We ran DFT (r2SCAN) on CoAgLiF6 (C2/c) and found that its heat of formation is -2.13 eV atom⁻¹.
We ran DFT (PBE) on CrRh6SnC (F-43m) and found that its V/N is 13.9 Å³ per atom.
We ran DFT (PBE) on GeSi7 (I-42m) and found that its V/N is 20.8 Å³ per atom.
When Cr2S2BrCl (Pmm2) is calculated with r2SCAN+rVV10 fit to orders, the spin-wave bandwidth from exchange constants fitted to magnetic orderings is 80 meV, the Curie-Weiss temperature from energy mapping is 323 K and the spin-wave stiffness D from energy mapping is 49 meV Å².
We ran DFT (r2SCAN) on Ir4GeSi3 (Pm) and found that its magnetic moment per atom is 0.00 μB per atom.
We ran PET-OMat corrected by r2SCAN on uranium trioxide (Pnma) (temperature: 1200) and found that its mean CLTE, 300 K to 1200 K (MD, DFT-corrected potential) is -3.3 10⁻⁶/K and its magnitude of the mean linear thermal expansion coefficient from 300 to 1200 K is 3.3 10⁻⁶/K.
We ran r2SCAN+rVV10 on monoclinic ScOF (P21/c) and found that its mass density is 3.90 g/cm³ and its E_coh is 6.78 eV atom⁻¹.
We ran DFT (r2SCAN) on BeLiSb (F-43m) and found that its magnetic moment per atom is 0.00 μB per atom.
We ran r2SCAN+U on VMgLiF7 (C2) and found that its V/N is 11.0 Å³ per atom.
We ran DFT (r2SCAN) on PtSiS (Pbca) and found that its mass density is 8.53 g/cm³ and its E_coh is 5.24 eV atom⁻¹.
We ran r2SCAN+rVV10 on Pd2S3Cl (C2/m) and found that its heat of formation is -0.42 eV atom⁻¹.
When HfKO2F (P4/mmm) is calculated with r2SCAN+rVV10, the V/N is 14.1 Å³ per atom.
We ran hybrid DFT (HSE06) on NaHSO4·H2O (Cc) and found that its calculated smallest valence-to-conduction band separation at the same k-point is 7.57 eV.
When LiYSe2 (R-3m) is calculated with DFT (r2SCAN), the ΔE for loss of solid elemental Se is 3.15 eV per Se atom and the first-step mass loss due to Se release is 6.2 %.
We ran r2SCAN+rVV10 on GaInZnS4 (P3m1) and found that its V/N is 21.5 Å³ per atom.
We ran r2SCAN+U on VCuF8 (P-1) and found that its heat of formation is -2.20 eV atom⁻¹.
When MgK2H4 (I4/mmm) is calculated with an optimally tuned hybrid, the calculated energy band gap is 6.16 eV.
We ran DFT (r2SCAN) on SnCaP2 (I-42d) and found that its mass density is 3.40 g/cm³, its ΔE vs. competing phases is 124 meV atom⁻¹ and its E_coh is 3.63 eV atom⁻¹.
When BC2N (Amm2) is calculated with DFT (PBE), the mass density is 1.79 g/cm³, the ΔE vs. competing phases is 232 meV atom⁻¹ and the E_coh is 7.21 eV atom⁻¹.
We ran DFT (PBE) on Na3SbS3 (R3c) and found that its mass density is 2.76 g/cm³, its ΔE vs. competing phases is -23 meV atom⁻¹ and its E_coh is 3.04 eV atom⁻¹.
When CeNi2 (Fd-3m) is calculated with DFT (r2SCAN), the V/N is 15.1 Å³ per atom. When it is measured, the volume is 15.87 Å³/atom (diffraction).
When Bi2LiKTe4 (R-3m) is calculated with hybrid DFT (HSE06), the calculated energy band gap is 1.52 eV.
When PbGeF6 (R-3m) is calculated with DFT (PBE), the mass density is 6.01 g/cm³ and the E_coh is 4.13 eV atom⁻¹.
We ran DFT (LDA) on Be2Os4Si3 (Cmmm) and found that its V/N is 11.6 Å³ per atom.